Computed values

Crystal; Space group; Functional; Result; experiment
hcp silver; #194; r2SCAN meta-GGA; "average linear thermal expansion coefficient at 300 K 20.0 ppm/K; full-QHA average linear expansion coefficient α at 300 K 24.0 ppm/K; Gruneisen constant at 300 K 2.60; thermal pressure slope α_V·K_T at 300 K 6.1 MPa/K; zero-point lattice expansion ΔV/V 0.47 % of volume; mean atomic volume V_at (T = 300 K) 17.65 Å^3/atom"; "volume 17.81 Å³/atom (diffraction); Ag (fcc, Fm-3m): linear thermal expansion coefficient 19.2 10⁻⁶/K (273 to 373 K), Grüneisen parameter 2.4 (298 K, from expansion, compressibility and heat capacity)"
cubic Y3Au3Bi4; #220; r2SCAN+rVV10; "maximum phonon wavenumber 154 cm^-1; average phonon wavenumber 96 cm^-1; Debye temperature from the mean phonon frequency 183 K; widest gap in the phonon density of states 8 cm^-1; zero-point vibrational energy 17.8 meV per atom; specific heat capacity at constant volume c_V (T = 298 K) 0.144 J/g·K"; -